AuCNS [P6_3mc]
functional: DFT (PBE)
calculated smallest valence-to-conduction band gap at the same k-point: 0.956 eV

La3AgGeS7 [P6_3], (0001) plane strained biaxially by +1%
functional: DFT (PBE)
calculated bandgap: 2.0 eV
observed: unstrained La3AgGeS7 (hexagonal, P63): band gap 2.5 eV

elpasolite Cs2LiLaCl6 [Fm-3m]
functional: PBE0@PBE
remark: doubtful: the result may have an error that comes from the set-up or the analysis
calculated bandgap: 9.0 eV

GeSiO4 [C2], -1.5% uniaxial strain parallel to [001]
functional: DFT (PBE)
maximum first-shell O–neighbour separation r_max: 1.749 Å
⟨ε⊥⟩: 0.091 %

Pt2AgZn [Pmmm], (100) plane strained biaxially by +1%
functional: r2SCAN meta-GGA
N(E) within ~0.2 eV of EF: 0.325 states/eV per atom
average electron speed at the Fermi level: 8.477 10⁵ m/s
strain-induced change in total energy: 2.291 meV per atom
average in-plane stress (tensile positive): 2.384 GPa

ZnNaAgSnSe4 [C2], P = 2 GPa
functional: PET-OMat-S (machine-learned potential)
cell volume per atom: 25 A^3/atom

matlockite (PbFCl), (001) plane strained biaxially by -2.25%
functional: DFT-LDA
lowest ω_opt(Γ) (< 0 if imaginary): 56.97 1/cm

In2NAs [P-4m2]
functional: HSEsol
calculated bandgap: 0.0 eV

PbZrO3 [P4mm]
functional: DFT (PBE)
total energy with respect to the Pm-3m structure: -37.90 meV per atom

ZrFe6Ga6 [Immm]
functional: DFT (PBE)
cell volume per atom: 14 A^3/atom

Au3CdSn [P3m1]
functional: DFT-LDA
lowest ω_opt(Γ) (< 0 if imaginary): 63.48 1/cm

SiGe [Ama2], +2% uniaxial strain parallel to [010]
functional: GFN1-xTB (tight binding)
lowest ω_opt(Γ) (< 0 if imaginary): 60.77 1/cm

tetragonal LiInO2, (001) in-plane biaxial strain of -3.6%, no out-of-plane cell relaxation
functional: HSE06@PBE
calculated bandgap: 3.5 eV
observed: LiInO2 (I41/amd): optical gap 4.0 eV (from a Tauc plot, at an unstated temperature, by diffuse reflectance, on a powder)

CrPCl, 2D form, uniaxial ΔL/L0 = +3% along the in-plane direction orthogonal to a shortest lattice vector
functional: HSEsol
remark: doubtful
ionization potential (IP): 7.0 eV

Ba2ZrTiO6 [P4/mmm], +1.2% uniaxial strain parallel to [110]
functional: DFT (PBE)
cell volume per atom: 14 A^3/atom

Ge2VBiS5 [P3m1], P = 3 GPa
functional: rVV10
net magnetic moment μ: 0.2 Bohr magnetons per atom

GaAlO3 [Cm], +2% biaxial strain in the (100) plane
functional: DFT (PBE)
calculated smallest valence-to-conduction band gap at the same k-point: 2.971 eV
observed: GaAlO3 (alloy, R-3c): band gap 6.45 eV (film, XPS energy-loss onset)

Ga4TeSe3 [P3m1]
functional: r2SCAN+rVV10
conduction-band effective mass: 0.12 m_e

β-TiCl3 [P6_3/mcm]
functional: DFT (PBE)
remark: doubtful: it includes the strain energy of another functional's geometry
E_form: -1.7 eV/atom
observed: TiCl3 (α, BiI3 type, R-3): formation enthalpy -691 kJ/mol

Mn3Fe3Ga2 [C2/m], (010) plane strained biaxially by +2.4%
functional: optB86b-vdW
N(E) within ~0.2 eV of EF: 0.950 states/eV per atom
spin polarisation of the electronic states near the Fermi level: 1.06 %
maximum atom-resolved spin moment: 1.957 μB

SmS [Fm-3m], +2% uniaxial strain along [110]
functional: SCAN
N(E) within ~0.2 eV of EF: 0.989 states/eV per atom
average electron speed at the Fermi level: 1.648 10⁵ m/s
spin polarisation of the electronic states near the Fermi level: 83.39 %
maximum atom-resolved spin moment: 5.484 μB

MgPbZr2S6 [Pmm2], (100) plane strained biaxially by -0.5%
functional: DFT (PBEsol)
maximum first-shell Zr–neighbour separation r_max: 2.674 Å
lattice strain perpendicular to the (100) planes: 0.467 %

SrAl4O7 [C2/c], -1.2% uniaxial strain parallel to [100]
functional: HSE06@PBE
calculated smallest valence-to-conduction band gap at the same k-point: 5.603 eV
observed: SrAl4O7 (C2/c): optical gap 5.11 eV (powder, doped with 15% Dy3+, combustion synthesis, UV absorption)

In2Ga2Se3Te [Fmm2]
functional: DFT (PBEsol)
E_form: -0.4 eV/atom

BiSb3Se2Te4 [R3m], -1.5% biaxial strain in the (0001) plane
functional: PBE+D3(BJ)
cell volume per atom: 30 A^3/atom

KSrLaTeO6 [F-43m]
functional: DFT (PBE)
remark: without LO-TO splitting
maximum zone-center phonon frequency (no LO-TO splitting): 753 1/cm

Tm2FeB4 [Ibam]
functional: DFT (PBE)
lattice parameter a: 7.733 Å
lattice parameter b: 10.31 Å
c: 5.061 Å

NbP [I41md], at 7.5 GPa
functional: optB88-vdW
lowest ω_opt(Γ) (< 0 if imaginary): 177.7 1/cm

Na3GaO3 [C2/m]
functional: DFT (PBEsol)
remark: doubtful
hole eff. mass (directional harmonic avg.): 3.982 m_e

Pt [Fm-3m]
functional: r2SCAN meta-GGA
N(E) within ~0.2 eV of EF: 1.738 states/eV per atom
average electron speed at the Fermi level: 4.386 10⁵ m/s
Hill-averaged shear modulus GH: 51.74 GPa
modulus of elasticity (Hill average): 146.0 GPa
elastic modulus C11: 331.0 GPa
elastic modulus C12: 243.2 GPa
observed: shear modulus 60.9 GPa (fcc), Young's modulus 168 GPa (fcc), C11 347 GPa (cubic, single crystal, 298 K), C12 251 GPa (cubic, single crystal, 298 K)

In2PSb [R3m], +1.6% biaxial strain in the (11-20) plane
functional: PET-OMAD-S (machine-learned potential)
cell volume per atom: 30 A^3/atom

BaPtPb [P-6m2]
functional: DFT (PBEsol)
E_form: -0.5 eV/atom